Simulation summary

compound; symmetry; case; theory; result; measured
Ag12Sn3Sb; Pmm2; -4.5% uniaxial strain along [100]; MACE-MPA-0 (machine-learned potential); "elastic strain energy 6.778 meV atom⁻¹; axial stress under uniaxial loading (tensile positive) -2.513 GPa"; -
TaVC2; P2/m, monoclinic; -; DFT (LDA); electronic DOS in a window of about ±0.4 eV centered on the Fermi energy 0.443 states/eV per atom; -
Co3Fe; P-3m1, trigonal; P-3m1 ordering, 25% unlike pairs; DFT (r2SCAN); magnetization M 2.0 μB per atom; -
hexagonal zinc(II) sulfide; -; uniaxial ε_[11-20] = -3%, ε_⊥ = 0; DFT (PBEsol); static dielectric constant κ 9; unstrained ZnS (F-43m): static permittivity 8.9 (300 K, oscillator fit to infrared reflectivity)